First-principles data

r²SCAN run on C, Si_C in a sheet, 1-in-32 replacement (remark: doubtful) finished: ionization potential (IP) = 4.47 eV
GGA-PBE run on SiCO4, (010) film, thickness ≈ 8 Å, indices referred to the ordered cell, Se substituted for the outermost O finished: ionization potential (IP) = 5.97 eV
rev-vdW-DF2 run on orthorhombic GeS in Pnma, sheet, 3 layers finished: ionization potential (IP) = 5.11 eV; vs experiment: GeS (orthorhombic layered, Pnma): ionisation energy = 5.74 eV (XPS)
GGA-PBE run on GeSb2SeTe3, sheet (remark: doubtful) finished: ionization potential (IP) = 4.12 eV
r²SCAN run on orthorhombic YCrO3(100) slab, 5.6 Å thin film (remark: not the ground state) finished: ionization potential (IP) = 4.61 eV
DFT-LDA run on CrGaS2Br2 in Pmm2, sheet, number of layers: 2 finished: ionization potential (IP) = 5.97 eV
r²SCAN run on SnGeSi(11-20) slab in P3m1, H-terminated 6.2 Å slab finished: ionization potential (IP) = 4.83 eV
HSE run on WSSe, sheet (remark: doubtful) finished: ionization potential (IP) = 5.51 eV
revTPSS run on wurtzite CdSe(11-20) slab, 4.3 Å thin film finished: ionization potential (IP) = 5.97 eV; vs experiment: CdSe (P63mc): ionisation energy = 6.62 eV (photoemission)
PBE+D3(BJ) run on 2H-SnS2 in P-3m1, sheet, 4 layers finished: ionization potential (IP) = 6.62 eV; vs experiment: SnS2 (P-3m1): ionisation energy = 6.44 eV (single crystal, 300 K, slight surface contamination, possible band bending, XPS)
GGA-PBEsol run on Cd2P3Cl(001) slab in C2/c, 3.8 Å thin film finished: ionization potential (IP) = 5.00 eV
WC run on In2NP in P3m1, (11-20) surface, 7.8 Å film finished: ionization potential (IP) = 5.25 eV
PBE+D3(BJ) run on W2MoS3Se3 in Cm, sheet, layer number N = 1 (remark: doubtful) finished: ionization potential (IP) = 5.51 eV
GGA-PBE run on geikielite (MgTiO3) in R-3, (11-20) surface, 10.2 Å film finished: ionization potential (IP) = 6.82 eV
HSE06@PBE run on orthorhombic MgSiN2 in Pna21, (010) surface, 16.2 Å film finished: ionization potential (IP) = 6.41 eV
GGA-PBE run on ZnO(10-10) slab, 8.4 Å thin film finished: ionization potential (IP) = 5.77 eV; vs experiment: ionisation energy = 8 eV ((10-10) face)
GGA-PBE run on Ga3SbAs2 in P3m1, (11-20) surface, 10.4 Å film finished: ionization potential (IP) = 4.74 eV
DFT-LDA run on Hf2TiSe6 in C2/m, sheet, layer number N = 1 finished: ionization potential (IP) = 5.53 eV
revTPSS run on GeSiO4 in C2221, (110) surface, 15.0 Å film finished: ionization potential (IP) = 8.33 eV
GGA-PBEsol run on HfZrO4(100) slab in Pmmn, 7.1 Å thin film finished: ionization potential (IP) = 5.85 eV
GGA-PBEsol run on Ge4SSeTe2(010) slab in Cm, 8.0 Å thin film finished: ionization potential (IP) = 4.71 eV
RPBE run on CsCdBr3(10-10) slab in P63/mmc, 13.2 Å thin film finished: ionization potential (IP) = 5.72 eV
PBE+D3(BJ) run on 2H ε-GaSe, sheet, number of layers: 4 finished: ionization potential (IP) = 5.19 eV; vs experiment: GaSe (P-6m2): ionisation energy = 5.4 eV (ultraviolet photoemission in ultrahigh vacuum)
HSE06@PBE run on HfZrS4 in C2/m, sheet, layer number N = 1 finished: ionization potential (IP) = 6.91 eV
HSE06@PBE run on MgZnO2(100) slab in Pmn21, 6.5 Å thin film finished: ionization potential (IP) = 7.24 eV
DFT-LDA run on H2CdO2 in P-3m1, sheet, number of layers: 3 finished: ionization potential (IP) = 4.27 eV
PBE+D3(BJ) run on InGaSe2 in P-3m1, sheet, layer number N = 1 (remark: doubtful) finished: ionization potential (IP) = 6.05 eV
PBE+D3(BJ) run on Mo2SSe2Te in P21/m, sheet, layer number N = 1 (remark: doubtful) finished: ionization potential (IP) = 5.07 eV
HSE06@PBE run on InAlN2, (010) film, ≈12-Å-thick layer, indices in the ordered crystal's lattice basis finished: ionization potential (IP) = 6.02 eV
r²SCAN run on Na2S in Fm-3m, (110) surface, 20.3 Å film finished: ionization potential (IP) = 4.81 eV
revPBE run on BaScO2I(100) slab in Cmcm, 9.1 Å thin film finished: ionization potential (IP) = 3.73 eV
HSE06@PBE run on HfZr2Se6 in R-3, sheet, 1 layer finished: ionization potential (IP) = 6.05 eV